{"compound": "Ga3AlO6", "space_group": "Cm", "system": "uniaxial strain ∥ [010]: -1%", "method": "PBEsol", "average volume per atom [Å³/atom]": 10.3}
{"compound": "diamond (carbon)", "system": "at p = 6 GPa", "method": "SCC-DFTB (tight binding)", "average volume per atom [Å³/atom]": 5.6, "lab value": "C (Fd-3m) at ambient pressure: volume 5.67 Å³/atom (323 K, diffraction)"}
{"compound": "MgHg2ZnSe4", "space_group": "Pmm2", "method": "SevenNet-l3i5 (machine-learned potential)", "average volume per atom [Å³/atom]": 28.1}
{"compound": "indium(III) phosphide", "method": "GFN1-xTB (tight binding)", "average volume per atom [Å³/atom]": 26.7, "lab value": "volume 25.03 Å³/atom (diffraction)"}
{"compound": "Fe5NiO8", "space_group": "R-3m", "method": "PET-OMat-S (machine-learned potential)", "remark": "not the ground state", "average volume per atom [Å³/atom]": 11.0}
{"compound": "Cu4Ga2O7", "space_group": "P63/mmc", "method": "PBEsol", "average volume per atom [Å³/atom]": 10.9}
{"compound": "InGaSbAs", "space_group": "P3m1", "method": "PBE", "average volume per atom [Å³/atom]": 29.8}
{"compound": "Ba2ZrTiO6", "space_group": "P4/mmm", "system": "-0.75% equibiaxial strain in (001)", "method": "PBE", "average volume per atom [Å³/atom]": 13.9}
{"compound": "SrInVO4", "space_group": "I4mm", "method": "PBEsol", "average volume per atom [Å³/atom]": 12.9}
{"compound": "La2WS6", "space_group": "R-3", "system": "at p = 1.5 GPa", "method": "optB88-vdW", "average volume per atom [Å³/atom]": 21.8}
{"compound": "Ti3TaSi8", "space_group": "Cm", "method": "PBEsol", "average volume per atom [Å³/atom]": 14.1}
{"compound": "TaRuCN", "space_group": "Pmm2", "system": "at p = 4 GPa", "method": "revPBE", "average volume per atom [Å³/atom]": 10.7}
{"compound": "cubic caesium antimonide", "method": "PET-OMAD-S (machine-learned potential)", "average volume per atom [Å³/atom]": 45.8}
{"compound": "AgLiS", "space_group": "Cmcm", "method": "LDA", "average volume per atom [Å³/atom]": 17.1}
{"compound": "ZrRh", "space_group": "Pm-3m", "method": "CHGNet 0.3.0 (machine-learned potential)", "average volume per atom [Å³/atom]": 18.1, "lab value": "volume 17.24 Å³/atom (diffraction)"}
{"compound": "Li2FeV3O8", "space_group": "Cmc21", "method": "PBE+U", "average volume per atom [Å³/atom]": 10.4}
{"compound": "SnSi2O6", "space_group": "C2/c", "method": "rigid-ion Morse (force field)", "average volume per atom [Å³/atom]": 12.2}
{"compound": "Sc2Ni2Sn", "space_group": "P4/mbm", "system": "uniaxial strain ∥ [001]: -1.5%", "method": "PET-OMAD-S (machine-learned potential)", "average volume per atom [Å³/atom]": 16.3, "lab value": "unstrained Sc2Ni2Sn (P4/mbm): volume 17.00 Å³/atom (diffraction)"}
{"compound": "RuO2", "space_group": "I41/amd", "method": "PBE", "average volume per atom [Å³/atom]": 12.3, "lab value": "RuO2 (P42/mnm): volume 10.46 Å³/atom (diffraction)"}
{"compound": "Si2C3", "space_group": "R3m", "method": "rVV10", "average volume per atom [Å³/atom]": 10.3}
{"compound": "Ta3Mo3N4", "space_group": "P4mm", "system": "uniaxial strain ∥ [110]: +0.5%", "method": "SevenNet-0 (machine-learned potential)", "average volume per atom [Å³/atom]": 11.8}
{"compound": "Hg4Se3Te", "space_group": "Pmm2", "method": "Stillinger-Weber (force field)", "average volume per atom [Å³/atom]": 29.5}
{"compound": "Hf2GeSn", "space_group": "R3m", "method": "PBE", "average volume per atom [Å³/atom]": 23.0}
{"compound": "TiW2Si2C5", "space_group": "R3m", "method": "vdW-DF2", "average volume per atom [Å³/atom]": 12.7}
{"compound": "strontium selenide", "space_group": "Fm-3m", "method": "PET-OMat-S (machine-learned potential)", "average volume per atom [Å³/atom]": 31.3, "lab value": "volume 30.23 Å³/atom (diffraction)"}
{"compound": "TaReS2Te2", "space_group": "Imm2", "system": "+3% equibiaxial strain in (010)", "method": "PBEsol", "average volume per atom [Å³/atom]": 22.8}
{"compound": "Pt2SSe3", "space_group": "P-1", "method": "vdW-DF-cx", "average volume per atom [Å³/atom]": 20.6}
{"compound": "Mg3Cd4HgSe8", "space_group": "Pm", "system": "-2% equibiaxial strain in (010)", "method": "revPBE+D3", "average volume per atom [Å³/atom]": 27.0}
{"compound": "Hf2TiSe4Te2", "space_group": "P3m1", "method": "PBE+D3(BJ)", "average volume per atom [Å³/atom]": 24.5}
{"compound": "Li2TaNbO6", "space_group": "R-3", "system": "+0.8% uniaxial strain along [0001]", "method": "LDA", "average volume per atom [Å³/atom]": 10.3}
{"compound": "NaCl-type vanadium monohydride", "method": "PBE", "average volume per atom [Å³/atom]": 7.7}
{"compound": "Sr4RuIrO8", "space_group": "C2/m", "method": "PBEsol", "average volume per atom [Å³/atom]": 13.5}